Relaxed structures from a DFT study of interstitial P in LaAlO3 (R-3c)

They can include metastable forms and reference structures, such as a clean host or a free molecule. Learned potentials proposed many of the starting structures, and made any amorphous part.

A periodic cell (Al16La16O48P, charge -3), relaxed in DD-RSH-CAM with forces of up to 0.39 eV/Å left:
81
Lattice="-5.3688 3.0997 8.7405 -5.3688 -3.0997 -8.7405 0 -6.1993 8.7405" pbc="T T T"
La -5.403 -3.174 -5.525
Al -5.359 -6.214 -4.299
Al -8.047 -1.544 -4.29
O -4.786 -2.334 -3.644
O -5.169 -4.698 -3.213
O -7.042 -2.536 -3.032
P -2.723 -1.566 -2.891
Al -5.441 -3.115 -2.174
La -5.34 -6.176 -1.132
La -8.08 -1.539 -1.124
O -6.62 -4.053 -1.003
O -4.003 -3.777 -1.032
O -5.51 -1.566 -1.031
La -2.691 -1.538 -0.545
Al -8.05 -4.65 0.053
O -5.218 -7.736 1.02
O -4.138 -5.261 1.058
O -7.872 -3.095 1.115
La -5.414 -3.133 1.108
O -9.465 -0.932 1.051
O -6.776 -0.622 1.067
O -6.81 -5.548 1.163
O -2.505 -3.129 1.214
O -4.127 -0.878 1.229
O -1.393 -0.6 1.23
Al -5.389 -6.208 2.166
Al -8.038 -1.57 2.16
Al -2.679 -1.55 2.351
O -3.937 -6.821 3.061
O -8.245 -0.043 3.113
La -2.718 -4.584 3.202
O -9.345 -2.473 3.246
La -5.283 -0.025 3.228
O -6.638 -7.158 3.264
O -5.494 -4.657 3.303
O -3.967 -2.438 3.334
O -6.612 -2.189 3.279
La -8.05 -4.656 3.396
O -1.287 -2.227 3.352
O -2.801 -0.027 3.382
Al -5.374 -3.105 4.443
O -2.393 -5.548 5.101
O -6.315 0.248 5.106
O -7.817 -6.175 5.436
O -9.477 -4.066 5.441
La -5.144 -6.285 5.514
O -6.82 -3.692 5.466
La -2.693 -1.556 5.547
La -8.059 -1.319 5.5
O -4.16 -3.959 5.577
O -5.057 -1.688 5.642
O -4.056 0.976 5.571
O -1.349 -3.493 5.696
Al -8.053 -4.654 6.481
Al -2.665 -4.571 6.575
Al -5.317 -0.043 6.568
O -9.307 -5.562 7.63
O -6.646 -5.285 7.645
La -5.359 -3.116 7.609
O -3.956 -5.499 7.705
O -1.28 -5.315 7.671
O -8.212 -3.125 7.652
O -6.644 -0.902 7.661
O -3.939 -0.639 7.736
O -5.481 1.508 7.723
O -2.857 -3.108 7.771
Al -10.723 -6.198 8.722
Al -5.375 -6.177 8.734
Al -8.063 -1.561 8.721
La -8.057 -4.655 9.616
O -5.183 -4.607 9.78
O -6.79 -2.449 9.784
La -2.691 -4.597 9.866
O -4.092 -2.151 9.903
La -5.322 -0.027 9.856
Al -5.36 -3.082 10.908
O -6.606 -4.04 11.819
O -3.942 -3.773 12.012
O -5.564 -1.55 12.03
Al -8.05 -4.663 12.516
La -5.599 -3.26 14.248

A periodic cell (Al16La16O48P, net moment 1 μB), relaxed in DD-RSH-CAM with forces of up to 0.14 eV/Å left:
81
Lattice="-5.3688 3.0997 8.7405 -5.3688 -3.0997 -8.7405 0 -6.1993 8.7405" pbc="T T T"
La -5.391 -3.103 -5.452
Al -8.027 -1.573 -4.356
O -5.439 -4.531 -3.459
O -4.052 -2.193 -3.246
O -6.754 -2.259 -3.139
Al -5.354 -3.133 -2.175
La -2.251 -1.272 -1.468
O -3.983 -4.263 -1.4
La -5.37 -6.203 -1.083
O -6.675 -4.038 -1.086
La -8.011 -1.558 -1.079
O -5.496 -1.62 -0.987
Al -5.357 0.01 0.029
P -3.885 -2.401 0.107
O -5.325 -7.671 0.994
O -2.543 -3.073 1.027
O -8.152 -3.026 0.998
O -4.115 -5.31 1.109
O -6.794 -0.655 1.145
O -1.404 -0.621 1.094
O -6.866 -5.491 1.208
O -9.479 -0.736 1.205
La -5.833 -3.351 1.424
O -4.082 -0.394 1.414
Al -5.373 -6.262 2.208
Al -8.133 -1.506 2.213
Al -2.69 -1.472 2.241
O -1.3 -2.379 3.144
O -3.974 -6.981 3.196
La -2.71 -4.619 3.235
O -6.641 -7.133 3.284
La -8.158 -4.691 3.336
O -9.379 -2.451 3.27
O -3.995 -2.451 3.25
O -6.756 -2.308 3.316
La -5.393 -0.001 3.312
O -5.457 -4.74 3.407
O -8.142 -0.057 3.371
O -2.617 -0.106 3.481
Al -5.368 -3.103 4.434
Al -0.037 -3.072 4.363
O -8.059 -6.106 5.329
O -2.613 -6.095 5.309
La -8.047 -1.554 5.43
O -5.297 -1.496 5.368
O -6.678 0.753 5.416
La -5.359 -6.241 5.51
O -4.094 -3.872 5.54
O -6.768 -3.751 5.517
O -1.427 -3.706 5.458
La -2.663 -1.536 5.479
O -4.051 0.896 5.478
O -9.465 -3.84 5.571
Al -2.692 -4.582 6.525
Al -5.307 -0.049 6.533
Al -8.029 -4.662 6.584
O -6.632 -5.51 7.525
O -1.199 -5.355 7.528
O -3.967 -0.823 7.543
O -9.298 -5.567 7.644
O -3.94 -5.548 7.623
La -5.388 -3.124 7.635
O -6.65 -0.914 7.602
O -2.747 -3.182 7.743
O -5.306 1.474 7.738
O -7.993 -3.274 7.823
Al -8.056 -1.645 8.691
Al -2.762 -1.597 8.71
Al -10.68 -6.162 8.773
O -5.437 -4.508 9.649
La -8.037 -4.659 9.843
La -2.703 -4.652 9.821
O -4.135 -2.198 9.838
La -5.39 0.006 9.816
O -6.799 -2.264 9.947
Al -5.406 -3.104 10.891
O -3.974 -3.917 11.913
O -6.668 -4.009 11.956
O -5.383 -1.645 12.147
Al -8.064 -4.648 13.036
La -5.267 -3.063 14.145

A periodic cell (Al16La16O48P, charge +1), relaxed in HSE06:
81
Lattice="-5.3688 3.0997 8.7405 -5.3688 -3.0997 -8.7405 0 -6.1993 8.7405" pbc="T T T"
La -5.386 -3.099 -5.454
Al -8.039 -1.569 -4.373
O -5.251 -4.588 -3.318
O -4.103 -2.15 -3.291
O -6.815 -2.411 -3.229
Al -5.421 -3.072 -2.225
La -2.251 -1.254 -1.466
O -3.852 -3.81 -1.167
La -5.372 -6.185 -1.079
O -6.606 -4.039 -1.056
La -8.052 -1.558 -1.092
O -5.592 -1.546 -1.125
P -3.896 -2.52 -0.01
Al -5.362 -0.021 0.001
O -5.274 -7.677 1.008
O -2.569 -3.065 0.96
O -8.143 -3.045 1.031
O -4.137 -5.254 1.092
O -6.825 -0.66 1.113
O -1.432 -0.604 1.067
O -6.872 -5.507 1.204
O -9.513 -0.79 1.201
O -4.126 -0.704 1.284
La -5.833 -3.318 1.451
Al -5.371 -6.246 2.199
Al -8.138 -1.505 2.215
Al -2.688 -1.491 2.226
O -3.932 -6.902 3.189
O -1.268 -2.282 3.168
O -6.615 -7.161 3.284
La -8.144 -4.688 3.349
La -2.706 -4.647 3.267
O -9.351 -2.466 3.296
O -3.956 -2.507 3.267
O -6.731 -2.235 3.342
O -8.194 -0.03 3.333
La -5.375 -0.012 3.278
O -5.514 -4.727 3.406
O -2.758 -0.059 3.378
Al -5.366 -3.105 4.443
Al -0.018 -3.08 4.373
O -2.55 -6.097 5.316
O -7.958 -6.146 5.387
O -1.441 -3.669 5.449
La -8.03 -1.533 5.44
O -5.226 -1.512 5.387
O -6.731 0.675 5.432
O -4.098 0.935 5.447
La -5.369 -6.211 5.499
O -9.488 -3.952 5.527
O -4.118 -3.937 5.54
O -6.797 -3.71 5.512
La -2.686 -1.537 5.454
Al -2.68 -4.578 6.527
Al -5.303 -0.053 6.535
Al -8.04 -4.649 6.58
O -1.185 -5.311 7.538
O -3.898 -0.75 7.531
O -3.914 -5.565 7.632
O -6.618 -5.352 7.599
O -6.576 -0.977 7.642
O -9.276 -5.584 7.662
O -8.175 -3.165 7.723
O -2.772 -3.162 7.724
La -5.348 -3.147 7.652
O -5.328 1.481 7.723
Al -7.987 -1.68 8.742
Al -2.74 -1.589 8.714
Al -10.685 -6.16 8.769
O -5.299 -4.595 9.744
La -8.038 -4.683 9.831
La -2.716 -4.679 9.826
O -4.161 -2.184 9.806
La -5.347 0.015 9.819
O -6.82 -2.388 9.93
Al -5.386 -3.114 10.905
O -3.932 -3.812 11.945
O -6.619 -4.047 11.988
O -5.454 -1.613 12.098
Al -8.063 -4.647 13.033
La -5.274 -3.069 14.13

A periodic cell (Al16La16O48P, charge +1), relaxed in DD-RSH-CAM with forces of up to 0.30 eV/Å left:
81
Lattice="-5.3688 3.0997 8.7405 -5.3688 -3.0997 -8.7405 0 -6.1993 8.7405" pbc="T T T"
La -5.387 -3.095 -5.456
Al -8.038 -1.571 -4.373
O -5.253 -4.592 -3.305
O -4.095 -2.167 -3.292
O -6.809 -2.416 -3.246
Al -5.43 -3.063 -2.23
La -2.246 -1.241 -1.476
O -5.596 -1.528 -1.153
La -5.376 -6.189 -1.077
O -6.613 -4.023 -1.059
O -3.853 -3.819 -1.142
La -8.049 -1.556 -1.094
P -3.875 -2.561 -0.01
Al -5.358 -0.026 -0.001
O -5.277 -7.689 1.022
O -2.586 -3.08 0.964
O -8.147 -3.05 1.04
O -4.126 -5.278 1.093
O -6.818 -0.672 1.112
O -1.424 -0.618 1.068
O -6.86 -5.504 1.191
O -9.503 -0.79 1.191
O -4.112 -0.69 1.282
La -5.839 -3.321 1.46
Al -5.369 -6.254 2.2
Al -8.141 -1.505 2.216
Al -2.692 -1.48 2.231
O -3.942 -6.911 3.199
O -1.278 -2.279 3.173
O -6.622 -7.148 3.284
La -2.709 -4.648 3.265
O -3.96 -2.491 3.274
O -9.36 -2.45 3.298
O -6.737 -2.237 3.347
O -8.186 -0.026 3.323
La -5.373 -0.013 3.272
La -8.146 -4.693 3.351
O -5.502 -4.723 3.4
O -2.75 -0.051 3.373
Al -5.365 -3.103 4.448
Al -0.019 -3.078 4.372
O -2.561 -6.095 5.317
O -7.963 -6.152 5.396
O -1.439 -3.672 5.447
La -8.027 -1.529 5.441
O -5.236 -1.515 5.396
O -6.727 0.682 5.428
O -4.09 0.92 5.448
La -5.371 -6.213 5.501
O -9.482 -3.953 5.518
O -4.113 -3.93 5.535
O -6.792 -3.722 5.51
La -2.691 -1.532 5.455
Al -2.682 -4.568 6.525
Al -5.302 -0.054 6.535
Al -8.039 -4.649 6.582
O -1.196 -5.307 7.548
O -3.907 -0.748 7.542
O -3.919 -5.548 7.631
O -6.625 -5.344 7.612
O -6.581 -0.97 7.645
O -9.281 -5.573 7.666
O -8.169 -3.163 7.712
La -5.346 -3.149 7.653
O -2.771 -3.15 7.712
O -5.329 1.488 7.715
Al -7.979 -1.7 8.742
Al -2.744 -1.589 8.712
Al -10.682 -6.158 8.773
La -8.038 -4.687 9.83
La -2.717 -4.678 9.828
O -5.304 -4.599 9.752
O -4.155 -2.195 9.805
La -5.347 0.014 9.819
O -6.81 -2.391 9.92
Al -5.387 -3.115 10.904
O -6.628 -4.038 11.985
O -3.942 -3.812 11.957
O -5.452 -1.608 12.091
Al -8.065 -4.649 13.028
La -5.268 -3.068 14.128

A periodic cell (Al16La16O48P, charge +2, atomic moments summing to 0.8 μB), relaxed in r2SCAN with forces of up to 0.16 eV/Å left:
81
Lattice="-5.3688 3.0997 8.7405 -5.3688 -3.0997 -8.7405 0 -6.1993 8.7405" pbc="T T T"
La -5.361 -3.119 -5.475
O -6.698 -2.371 -3.369
O -5.291 -4.621 -3.26
O -4.008 -2.262 -3.217
Al -5.393 -3.093 -2.181
La -2.67 -1.633 -1.152
La -5.363 -6.22 -1.112
O -6.711 -3.963 -1.115
O -5.537 -1.564 -1.111
La -8.056 -1.548 -1.094
O -4.019 -3.797 -1.043
Al -10.679 -0.028 -0.021
Al -5.418 -0.037 -0.027
O -6.768 -5.66 1.02
O -9.361 -0.881 0.983
O -4.027 -0.922 0.993
O -5.159 -7.768 1.08
La -5.378 -3.094 1.101
O -2.517 -3.118 1.087
O -6.698 -0.714 1.139
O -4.042 -5.31 1.161
O -7.902 -3.13 1.157
O -1.287 -0.767 1.151
Al -8.05 -1.474 2.149
Al -5.27 -6.204 2.176
Al -2.689 -1.611 2.203
P -7.953 -6.096 2.268
O -6.784 -7.11 3.077
O -4.044 -2.442 3.185
O -9.491 -2.227 3.237
O -8.2 0.065 3.226
O -5.577 -4.65 3.273
La -2.662 -4.642 3.278
O -1.384 -2.267 3.35
La -5.369 0.001 3.275
O -2.849 -0.044 3.283
O -4.059 -6.877 3.371
O -6.691 -2.125 3.382
La -8.071 -4.036 3.706
Al -2.68 -7.73 4.353
Al -5.309 -3.074 4.386
Al -0.082 -3.054 4.399
Al -2.701 1.503 4.413
O -7.9 -6.152 5.417
O -2.523 -6.21 5.446
O -4.028 -3.989 5.367
O -6.712 0.672 5.391
La -5.377 -6.183 5.464
O -1.37 -3.797 5.495
La -2.675 -1.557 5.46
O -5.15 -1.537 5.471
O -4.031 0.893 5.523
O -9.481 -3.866 5.56
O -6.681 -3.715 5.616
La -8.079 -1.421 5.555
Al -2.689 -4.65 6.487
Al -8.05 -4.655 6.636
Al -5.348 0 6.552
O -4.04 -5.549 7.536
O -9.375 -5.551 7.574
O -1.297 -5.373 7.636
O -2.843 -3.103 7.594
O -6.721 -0.868 7.567
O -5.523 1.532 7.634
O -6.714 -5.362 7.703
O -8.198 -3.123 7.721
La -5.363 -3.1 7.652
O -4.038 -0.677 7.739
Al -2.702 -1.526 8.687
Al -8.049 -1.56 8.762
La -2.723 -5.087 9.523
La -8.021 -4.655 9.829
O -5.25 -4.684 9.816
O -6.679 -2.388 9.782
La -5.363 0.014 9.842
O -3.984 -2.323 9.868
Al -5.396 -3.105 10.914
O -6.682 -3.933 11.971
O -3.971 -3.821 12.005
O -5.447 -1.526 12.029
La -5.369 -3.08 14.213
